DFT results

r2SCAN+rVV10 run on trigonal ordered Rb1.5K1.5Bi (P3m1, no. 156) finished: computed electronic band gap = 0.23 eV
HSE06 run on monoclinic Li6NIBr2 (C2/m, no. 12) finished: computed electronic band gap = 3.55 eV
r2SCAN+U+rVV10 run on orthorhombic Fr3MnO4 (Imm2, no. 44) finished: computed electronic band gap = 2.41 eV
HSE06 run on rhombohedral ScPuSe2 (R-3m, no. 166) finished: computed electronic band gap = 0.00 eV
r²SCAN run on hexagonal Hf2ZrCu6 (P6/mmm, no. 191) finished: computed electronic band gap = 0.00 eV
HSE06 run on Y2Si2O7 (Pnma) finished: computed electronic band gap = 7.02 eV
HSE06 run on NdNiO3 (Pnma) (remark: 4f levels left out) finished: computed electronic band gap = 0.00 eV; vs experiment: NdNiO3 (insulating perovskite, P21/c): band gap = 0.2 eV (optical measurement)
HSE06 run on tetragonal InPTe4 (P-42c, no. 112) finished: computed electronic band gap = 1.03 eV
r²SCAN run on hexagonal Ni6CuSb (P-6m2, no. 187) finished: computed electronic band gap = 0.00 eV
r2SCAN+U run on Rb2NaWF6 (Fm-3m) finished: computed electronic band gap = 3.48 eV
HSE06 run on cubic SrCr3Ti4O12 (Im-3, no. 204) finished: computed electronic band gap = 1.66 eV
HSE06 run on orthorhombic Ag3RhF6 (Fmmm, no. 69) finished: computed electronic band gap = 2.48 eV